DFT results

WC run on In2PSb in P3m1, no. 156 finished: energy of formation = -0.1 eV per atom
SCAN run on BaCaZr2O6 in P4/mmm, no. 123 finished: calculated smallest direct gap = 3.787 eV
DFT (PBEsol) run on YGaAlN3 in P3m1, no. 156 finished: volume = 13 Å³ per atom
TPSS run on SrTi2HfO6 in P4/mmm, no. 123 finished: density of states within about 0.2 eV of the Fermi level = 0.451 states/eV per atom
DFT (PBEsol) run on CdIn2SiO6 in P-6m2, no. 187 finished: lattice constant a = 3.460 Å, lattice constant c = 12.27 Å, density = 6.083 g/cm³, mean distance to the nearest neighbour = 1.941 Å
DFT (LDA) run on ZrMo2IrSi4 in Pm finished: density of states within about 0.2 eV of the Fermi level = 0.752 states/eV per atom, spin polarisation near the Fermi level = -2.57 %, largest spin moment on one atom = 0.307 μB
DFT (PBEsol) run on HfNbSi2 in Pmmm, no. 47 finished: volume = 16 Å³ per atom
SevenNet-0 (machine-learned potential) run on Zr3Sn in Fm-3m, no. 225, [111] axis strained uniaxially by +3% (remark: without LO-TO splitting) finished: top optical phonon = 151 cm⁻¹
DFT (LDA) run on hexagonal molybdenum(IV) telluride, biaxial ε_∥ = +1%, (0001) plane finished: volume = 25 Å³ per atom [experimental value: unstrained MoTe2 (P63/mmc): volume 24.96 Å³/atom (diffraction)]
PW91 run on γ′-TiCo3 finished: net moment = 0.0 μB per atom
DFT (PBE) run on CaCdCl4, atomically thin sheet, uniaxial strain of -1.5% in the sheet plane, transverse to the shortest primitive vector finished: ionization potential = 8.1 eV
DFT (PBE) run on InGaPAs in Cm, no. 8, biaxial ε_∥ = +3%, (001) plane finished: volume = 26 Å³ per atom
DFT (PBEsol) run on HfZrAs2P2 in Pm, no. 6 finished: calculated band gap = 0.0 eV
MACE-MPA-0 (machine-learned potential) run on calcite-type iron(III) borate, [0001] axis strained uniaxially by +0.8% (remark: not the ground state) finished: energy relative to the unstrained cell = 0.343 meV/atom, uniaxial stress, positive in tension = 1.462 GPa
DFT (r2SCAN) run on RuAs4 in P21/c, no. 14 (remark: doubtful: the gap is so narrow that the bands may be inverted) finished: mean electron mass = 0.36 electron masses
PW91 run on TiCoAl2 in Fm-3m, no. 225, keeping the FeCoAl2 lattice finished: density of states within about 0.2 eV of the Fermi level = 0.993 states/eV per atom, mean Fermi velocity = 1.744 10⁵ m/s, spin polarisation near the Fermi level = 83.67 %, largest spin moment on one atom = 0.619 μB
DFT (PBE) run on MnCoPtNi in Pmmm, no. 47 finished: net moment = 1.1 μB per atom
DFT (PBEsol) run on Nb4AsP3 in C2, +0.75% biaxial strain in the (010) plane finished: lattice constant a = 4.773 Å, lattice constant b = 11.28 Å, lattice constant c = 4.773 Å, density = 6.972 g/cm³, mean distance to the nearest neighbour = 2.531 Å, shortest distance from P to its first shell of neighbours = 2.513 Å
GLLB-SC run on Mo4Se3Te5 in P3m1, no. 156, shear strain of +2.25% between the [1-100] and [0001] directions finished: calculated band gap = 0.2 eV
DFT (PBEsol) run on α-quartz silicon(IV) oxide in P3221, no. 154 (remark: without LO-TO splitting) finished: top optical phonon = 1140 cm⁻¹ [experimental value: highest zone-centre phonon 1157 cm⁻¹ (1.5 K, infrared reflectivity fit)]
PET-OMAD-S (machine-learned potential) run on epsilon-iron monosilicide in P213, no. 198, under 12 GPa (remark: without LO-TO splitting) finished: top optical phonon = 504 cm⁻¹ [experimental value: FeSi (cubic B20, P213) at ambient pressure: highest zone-centre phonon 454 cm⁻¹ (single crystal, 4 K, far-infrared reflectivity)]
DFT (PBE) run on η-AuSn4 in Ccce, no. 68 finished: energy of formation = -0.1 eV per atom [experimental value: AuSn4 (η, PtSn4 type, Aea2): formation enthalpy -39.5 kJ/mol]
DFT (LDA) run on Ge2As2Te5 in P-3m1, no. 164 finished: volume = 26 Å³ per atom
DFT (PBEsol) run on Nb2N3 in P-3m1 finished: volume = 10 Å³ per atom